| compound | symmetry | case | method | remark | result | experimental value |
|---|---|---|---|---|---|---|
| Co3 O8 Zn2 | P63mc | biaxially strained by -1% in the (0001) plane | PBEsol | - | largest local magnetic moment (spin contribution) 0.599 Bohr magnetons; ΔE vs. the undeformed cell 2.413 meV/atom; half-trace of the in-plane stress tensor (compression negative) -3.463 GPa | - |
| Cl1 Cs1 I1 Rb1 | R3m | - | PBE | - | crystal density 3.284 g/cm3; average distance from each atom to its closest neighbor 3.546 Å; lattice constant a 5.117 Å; unit-cell edge length c 25.47 Å; mean Rb-site bond distance (CN = 6) 3.580 Å | - |
| alpha-CaF2 | - | +2% strain applied along the [001] axis | PBE+D2 | - | calculated smallest direct gap 7.528 eV | unstrained CaF2 (Fm-3m): smallest direct gap = 12.1 eV (far-UV reflectance) |
| As1 In3 Sb2 | Imm2 | +1.5% strain applied along the [100] axis | PBEsol | - | lowest optical-branch frequency at the BZ center (negative for an imaginary mode) 33.00 1/cm | - |
| S1 Se3 W2 | - | 2D sheet | HSE06@PBE | doubtful | electron affinity (EA) 3.49 eV | - |
| stishovite (SiO2) | P42/mnm | at 8 GPa | MACE-MPA-0+D3(BJ) (machine-learned potential) | - | Hill shear modulus 222.7 GPa; Young's modulus (Voigt–Reuss–Hill average) 545.9 GPa; elastic modulus C11 481.4 GPa; elastic modulus C12 234.3 GPa; elastic modulus C13 217.2 GPa; elastic modulus C33 727.7 GPa | SiO2 (P42/mnm) at ambient pressure: Young's modulus = 536.2 GPa (single crystal, Hill average of measured single-crystal constants); SiO2 (stishovite (rutile structure), P42/mnm) at ambient pressure: C11 = 453 GPa (298 K), C12 = 211 GPa (298 K), C13 = 203 GPa (298 K), C33 = 776 GPa (298 K); SiO2 (stishovite, P42/mnm) at ambient pressure: shear modulus = 220 GPa (298 K, Voigt-Reuss-Hill average) |
| Gd1 O3 Y1 | P3m1 | +2% strain applied along the [1-100] axis | PBEsol | - | cell volume per atom 13.6 Å³ per atom | - |
| Ba1 Ge1 P1 Pd2 | P4mm | - | SCAN | - | ΔEf -0.77 eV per atom | - |
| C1 S1 Sc2 | P3m1 | - | LDA | - | calculated smallest direct gap 1.271 eV | - |
| Ga3 Nd1 | Pm-3m | biaxially strained by -0.8% in the (001) plane | PBEsol+U | - | density of states within about 0.4 eV of the Fermi energy 0.390 states/eV per atom; largest local magnetic moment (spin contribution) 2.855 Bohr magnetons | - |
| In2GeSnO7 | Cm | - | MACE-MPA-0 (machine-learned potential) | - | cell volume per atom 14.3 Å³ per atom | - |
| Cd2 Mn1 Te3 | Cm | +1% strain applied along the [010] axis | PBEsol | doubtful | reciprocal of the direction-averaged inverse hole effective mass 0.310 mₑ | - |
| Co2 Ni1 Si3 V3 | P3m1 | - | PBE | - | total magnetic moment per atom 0.06 μ_B/atom | - |
| Nb1 Y1 | Cm | - | MACE-MPA-0 (machine-learned potential) | doubtful: it relaxed to a cell whose proportions differ from the given one's by over 8%; without LO-TO splitting | highest-frequency Γ mode without LO–TO splitting 152 1/cm | - |
| hexagonal Na3Sb | - | biaxially strained by +0.8% in the (0001) plane | PBEsol | - | ΔE vs. the undeformed cell 0.636 meV/atom; half-trace of the in-plane stress tensor (compression negative) 0.460 GPa | - |
| Al2 As1 Ga2 N3 | P3m1 | -1% strain applied along the [11-20] axis | PBE | - | lattice constant a 3.316 Å; unit-cell edge length c 11.42 Å; crystal density 4.764 g/cm3; average distance from each atom to its closest neighbor 2.010 Å; shortest Ga–neighbor distance in the first coordination shell 1.991 Å; d_max from Ga to its first coordination shell 2.015 Å | - |
| N1 Ta1 | P63mc | - | r2SCAN | - | cell volume per atom 13.0 Å³ per atom | N1 Ta1 (P6/mmm): volume = 11.28 Å³/atom (diffraction) |
| Al1 Ga2 N5 Y2 | R3m | - | SevenNet-0 (machine-learned potential) | - | lowest optical-branch frequency at the BZ center (negative for an imaginary mode) -150.5 1/cm | - |
| Ir | Im-3m | - | MACE-MPA-0 (machine-learned potential) | - | structural energy difference ΔE relative to the fcc phase 619.5 meV/atom | - |
| N7 Ti1 Zr6 | R-3m | biaxially strained by +1.5% in the (0001) plane | LDA | - | cell volume per atom 11.5 Å³ per atom | - |
| AlBNP | P-6m2 | - | PBE+D3(BJ) | - | cell volume per atom 14.0 Å³ per atom | - |
| Ba1 O6 Sr1 Zr2 | Amm2 | uniaxial [001] strain of +2.4%, laterally clamped | PBEsol | - | ΔE vs. the undeformed cell 6.023 meV/atom; uniaxial stress (tension positive) 5.414 GPa | - |
| Ba1 Mo1 O3 | Cmcm | - | PBEsol | - | density of states within about 0.2 eV of the Fermi energy 0.383 states/eV per atom; spin polarisation near the Fermi level 12.58 %; largest local magnetic moment (spin contribution) 1.037 Bohr magnetons | - |
| PbSnI6 | R3 | - | PBE+D3 | - | elastic modulus C33 18.35 GPa; elastic modulus C44 4.91 GPa; Poisson's ratio from the Hill-averaged bulk and shear moduli 0.302 | - |
| Cd1 I2 | - | 2D sheet, in-plane strain: +2%, biaxial | LDA | - | reciprocal of the direction-averaged inverse hole effective mass 0.636 mₑ; ΔE vs. the undeformed cell 4.901 meV/atom; average in-plane stress σ2D (+ tensile, − compressive) 0.742 N/m | - |
| TiTaAl2 | Pmmm | - | PBEsol | - | bulk modulus B0 143 GPa | - |
| Ge2 Hf1 Nb1 O8 | P-4m2 | under an applied pressure of 3 GPa | MACE-MPA-0 (machine-learned potential) | - | cell volume per atom 10.5 Å³ per atom | - |
| Al1 N6 Sc5 | P2/m | -1% strain applied along the [001] axis | PBE | doubtful: so small a gap may close between the k-points | calculated E_gap 0.05 eV | - |
| MgZnO2 | F-43m | - | rigid-ion Morse (force field) | - | relative energy E_rel (reference: P-4m2 ordering) 0.790 meV/atom | - |
| Al1 Co2 Nb1 | P4/mmm | - | MACE-MPA-0 (machine-learned potential) | - | cell volume per atom 13.0 Å³ per atom | - |
| WS2 | - | sheet, +0.8% biaxial strain in its plane | GFN1-xTB (tight binding) | without LO-TO splitting | highest-frequency Γ mode without LO–TO splitting 445 1/cm | - |
| Nb1 Ru1 | Pm-3m | lattice fixed to that of ZrRu | PBEsol | - | average distance from each atom to its closest neighbor 2.796 Å; mean Nb-site bond distance (CN = 8) 2.796 Å | - |